Simulation summary

Q: What does PBE+D3 give for Ga2CS (P3m1)?
A: The electron effective mass is 0.15 m_e.

Task: estimate the LDA result for a free-standing 2D crystal of ScTeCl (+1% uniaxial strain along a shortest lattice vector).
Answer: electron effective mass 0.88 m_e

Q: What does GGA-PBEsol give for ordered CdS0.5Se0.5 (I212121) (+2% biaxial strain in the (001) plane, other dimensions held)?
A: The electron effective mass is 0.07 m_e.

Task: estimate the GGA-PBE result for KNaVNbO6 (Pmmm) (remark: doubtful).
Answer: electron effective mass 0.41 m_e

Q: What does LDA give for MgCd3ZnTe5 (Cm) (+2% biaxial strain in the (001) plane)?
A: The electron effective mass is 0.07 m_e.

Task: estimate the PBE+D3(BJ) result for ZnSn3O4 (I4mm) (-1% uniaxial strain along [001]).
Answer: electron effective mass 0.32 m_e

Q: What does r²SCAN give for MgCdZn2O4 (Amm2) (+0.8% uniaxial strain along [010])?
A: The electron effective mass is 0.23 m_e.

Q: What does GGA-PBE give for AlIn5P6 (Cm)?
A: The electron effective mass is 0.07 m_e.

Q: What does GGA-PBEsol give for a sheet of Bi4S3Te3 (+0.8% biaxial strain in its plane)?
A: The electron effective mass is 0.12 m_e.

Q: What does GGA-PBEsol give for LiC (Immm) (-2.25% biaxial strain in the (100) plane)?
A: The electron effective mass is 0.56 m_e.

Q: What does LDA give for Sr3MgPtO6 (R-3c) (+0.8% uniaxial strain along [1-100]) (remark: doubtful)?
A: The electron effective mass is 3.72 m_e.

Task: estimate the GGA-PBEsol result for HfZrO4 (R-3m) (at 6 GPa).
Answer: electron effective mass 0.80 m_e

Task: estimate the r²SCAN result for CsGeIBr2 (P4/mmm).
Answer: electron effective mass 0.09 m_e

Task: estimate the GGA-PBE result for Bi2O2Se (I4/mmm) (at 4.5 GPa).
Answer: electron effective mass 0.16 m_e
As measured, Bi2O2Se (I4/mmm) at ambient pressure has an electron mass of 0.37 m_e (along c).

Q: What does AM05 give for ordered Hf0.25Zr0.75O2 (P-4m2)?
A: The electron effective mass is 0.82 m_e.

Task: estimate the r²SCAN+rVV10 result for PbSnSSe (Amm2) (-1% uniaxial strain along [100]).
Answer: electron effective mass 0.21 m_e